Computed values

Crystal  Space group  Theory  Cell volume per atom [Å3/atom]  expt.
GaIn2P2As  I-4m2  DFT-PBE  25.5  -
In3SbS4  I-43m  DFT-PBE  29.3  -
TaNbRu2  P4/mmm  DFT-PBEsol  15.6  -
CdTe  -  MACE-MPA-0+D3(BJ) (machine-learned potential)  35.1  volume 34.01 Å³/atom (diffraction)